Computed values

TaSe$_2$ in R-3m, +2.25% shear strain between [1-100] and [11-20] by rev-vdW-DF2 (remark: without LO-TO splitting) -> highest Γ-point phonon frequency 260 1/cm
Ga$_2$AlNP$_2$ in I-4m2, -3% uniaxial strain along [001] by r²SCAN+rVV10 -> V/N 16.8 Å3/atom
RbCdSbBr3Cl3 in P1, no. 1, uniaxial strain ε = +1.6% along [100] by GGA-PBEsol -> lowest ω$_{opt}$(Γ) (< 0 if imaginary) 23.97 1/cm, relative permittivity ε$_r$ (electronic contribution, averaged over directions) 3.481, n$_∞$ (orientational average) 1.866
NbW$_4$Mo in C2/m, at 4 GPa by r²SCAN -> V/N 15.9 Å3/atom
ScSe$_2$ in P-1 by PET-OMat-S (machine-learned potential) -> V/N 24.9 Å3/atom
SnPtS$_4$ in P-3m1 by SevenNet-0+D3(BJ) (machine-learned potential) -> lowest ω$_{opt}$(Γ) (< 0 if imaginary) 30.61 1/cm
Mg$_2$PtCu in Cmmm, on the lattice of Mg2PtPd by HSE06 -> density of states within about 0.2 eV of the Fermi energy 0.264 states/eV per atom
GaBP$_2$ in P3m1, +2% uniaxial strain along [1-100] by GGA-PBEsol -> lowest ω$_{opt}$(Γ) (< 0 if imaginary) 113.4 1/cm, mean phonon thermal conductivity κ$_{ph}$ at a temperature of 300 K 48.86 W/(m K), 300 K lattice thermal conductivity (LTC) transverse to the c axis 50.87 W/(m K), c-axis phonon thermal conductivity κ$_{ph}$ at T = 300 K 44.85 W/(m K), average lattice thermal conductivity of the isotopically pure crystal at 300 K 51.94 W/(m K)
AgSnGaF6 in P3, +1.5% biaxial strain in the (0001) plane by HSE06 -> calculated energy band gap 5.00 eV
ordered Sn$_{0.25}$Si$_{0.75}$ in P3m1, at 2 GPa by SCAN -> V/N 22.8 Å3/atom
AgIn$_2$AsSe$_2$ in I-4m2 by HSE12s -> calculated energy band gap 0.67 eV
CaO2 in Pna21 by r²SCAN -> V/N 12.4 Å3/atom
Mo$_3$S$_5$Se in P3m1 by GFN1-xTB (tight binding) (remark: doubtful: it relaxed to a cell whose proportions differ from the given one's by over 8%) -> elastic modulus C$_{13}$ 11.53 GPa, elastic modulus C$_{33}$ 74.44 GPa, elastic modulus C$_{44}$ 9.33 GPa, ν$_{VRH}$ 0.281
dhcp Pd in P63/mmc, +1.6% uniaxial strain along [11-20] by HSE12s -> calculated energy band gap 0.00 eV [expt.: unstrained Pd (Fm-3m): band gap 0 eV (a metal, no gap)]
AlMo$_7$ in P4/mmm by EAM (force field) -> lowest ω$_{opt}$(Γ) (< 0 if imaginary) 142.9 1/cm
YAuOSe in P4/nmm by GGA-PBEsol -> V/N 17.7 Å3/atom
CuPt-type PdAg by GGA-PBEsol -> density of states within about 0.4 eV of the Fermi energy 0.952 states/eV per atom, highest zone-center phonon frequency of the computed cell 190.2 1/cm
TiCu$_3$Al$_4$ in P4/mmm by r²SCAN -> density 5.215 g/cm^3, average nearest-neighbor distance 2.596 Å, a 4.087 Å, c 6.604 Å, ⟨d⟩ from the Al site to its 12 NNs 2.716 Å
RuMnTe$_4$ in P2/m by rVV10 -> bulk modulus K 44 GPa
CaZn$_2$Sn in Fm-3m by BEEF-vdW (remark: doubtful) -> Fermi velocity averaged over the Fermi surface 6.231 10⁵ m/s
ordered Mg$_{0.25}$Zn$_{0.75}$S in R3m by GGA-PBEsol -> V/N 20.0 Å3/atom
Mg$_2$HfTaN$_4$ in P2/m by SevenNet-0 (machine-learned potential) -> lowest ω$_{opt}$(Γ) (< 0 if imaginary) 78.60 1/cm
AuCrSe2 in R3m by HSE12s -> calculated energy band gap 0.68 eV
Sc3RuAg2 in P4/mmm, +1% uniaxial strain along [001] by PET-OMat-S (machine-learned potential) (remark: without LO-TO splitting) -> highest Γ-point phonon frequency 282 1/cm
Sr$_3$PbTe$_4$ in P4/mmm by r²SCAN (remark: without LO-TO splitting) -> highest Γ-point phonon frequency 128 1/cm
Ti$_2$Ag in I4/mmm, +1% uniaxial strain along [100] by GAM -> density of states within about 0.2 eV of the Fermi energy 0.728 states/eV per atom, Fermi velocity averaged over the Fermi surface 3.101 10⁵ m/s, E(ε) − E(0) 0.033 meV per atom, tension-positive uniaxial stress 1.203 GPa
SrCuGe$_2$Si in I4mm by r²SCAN -> V/N 19.2 Å3/atom
TaNi$_5$ in P-62m, -3% uniaxial strain along [0001] by HSE06 (remark: without LO-TO splitting) -> highest Γ-point phonon frequency 322 1/cm
FeSi-type RuSi in P2$_1$3, +2.25% biaxial strain in the (001) plane, other dimensions held by mTASK -> calculated minimum direct energy gap 0.455 eV [expt.: unstrained RuSi (P213): band gap 0.26 eV (electrical transport)]
gamma-CuBr, at 0.5 GPa by SCAN -> calculated energy band gap 0.86 eV [expt.: CuBr (F-43m) at ambient pressure: band gap 3.0 eV (approximate)]
In$_3$B$_2$P$_4$Sb in R3m by r²SCAN -> V/N 20.6 Å3/atom
Ti3Mn2Fe in P4/mmm, -1.5% biaxial strain in the (001) plane by GGA-PBEsol -> calculated energy band gap 0.00 eV